formula & space group & system & functional & remark & computed bandgap [eV] & lab value \\
\hline
Ga2AlPSb2 & P3m1 & -2% biaxial strain in the (10-10) plane & HISS & doubtful & 0.33 & - \\
InAlBP₃ & Cm & +1.2% uniaxial deformation along [010] & DD-PBE0 & - & 1.07 & - \\
NbTiGeSi3 & C2 & on the lattice of HfTiGeSi3 & HSE06 hybrid DFT & - & 0.00 & - \\
Mg₅CdTe₆ & Pm & - & r2SCAN+rVV10 & - & 2.49 & - \\
B₅N₃P₂ & Imm2 & - & HSE06 hybrid DFT & - & 0.99 & - \\
YNi₃Cu₂ & P6/mmm & - & HSE12s+SOC & - & 0.00 & - \\
TiSnPtS6 & R3 & +2.4% biaxial strain in the (0001) plane & DFT-LDA & doubtful: the gap is so narrow that the bands may be crossed or inverted & 0.03 & - \\
Fr₆H₂BrCl₃ & Cm & biaxial ε_∥ = +1.5%, (100) plane & HISS & - & 3.97 & - \\
LaYO4 & P1 & +3% biaxial strain in the (010) plane & PBEsol0 & - & 5.06 & - \\
Zr₄W & P1̄ & - & DFT-LDA & - & 0.00 & - \\
B₇NP₆ & I4̄m2 & -3.6% strain along [001], no Poisson relaxation & HSE06 hybrid DFT & - & 1.12 & - \\
YGaCO & R3̄m & -4.5% strain along [11̄00], no Poisson relaxation & HSE06 hybrid DFT & - & 1.24 & - \\
Bi3SbO2Te4 & Cm & on the lattice of Bi3SbO2Se4 & r2SCAN+D3(BJ)-ATM & - & 0.67 & - \\
KBiF₄ & I4₁/amd & - & HSE06 hybrid DFT & - & 5.93 & - \\
La₃LuN₂Se₂F₂ & Cm & - & HSE06 hybrid DFT & - & 2.68 & - \\
W2SiGe3 & Amm2 & - & WC & - & 0.00 & - \\
BiSbTe₅ & Cm & - & SCAN0 & doubtful & 1.07 & - \\
Mg3Zn2S3Se2 & Cm & - & PBE0 & - & 4.04 & - \\
Zr3TaSi4Te4 & I4mm & - & rVV10 & - & 0.00 & - \\
InBN₂ & P4̄m2 & - & DFT-LDA & - & 0.80 & - \\
Na₂PbGeTe₄ & I4̄2m & - & rev-vdW-DF2 & - & 0.33 & - \\
InSnCrF₆ & P3 & - & DD-r2SCANH & - & 4.39 & - \\
CdInAlSe₄ & I4̄ & at the lattice parameters of MgInAlSe₄ & WC & - & 1.31 & - \\
BeZnSi₂Bi₄ & I4̄ & - & SCAN0 & - & 0.76 & - \\
TiMo₃S₆Te₂ & P3m1 & under biaxial strain of +3% in the (0001) plane, other dimensions fixed & r2SCAN-L & - & 0.00 & - \\
RbMoTeO6 & P312 & -1% uniaxial strain along [0001] & DFT (PBEsol) & - & 0.00 & - \\
RbYS₂ & P6₃/mmc & - & DD-r2SCANH & - & 4.03 & RbYS2 (R-3m): band gap = 4.04 eV (doped, band edge in photoluminescence excitation) \\
SnPb₂O₄ & P1 & under biaxial strain of +4.5% in the (001) plane, other dimensions fixed & rVV10 & - & 1.46 & - \\
BeAg₂GeO₄ & I4̄ & - & HSE06 hybrid DFT & - & 2.21 & - \\
famatinite In₀.₂₅Ga₀.₇₅As & - & - & DD-PBE0 & - & 0.54 & In0.25Ga0.75As (alloy, F-43m): band gap = 1.18 eV (film, strained on GaAs, optical measurement) \\
Ir₄Cu₅Pd & P2/m & - & AM05 & - & 0.00 & - \\
Ca₄AuCu & I422 & under biaxial strain of +2% in the (001) plane, other dimensions fixed & DFT (PBEsol) & - & 0.00 & - \\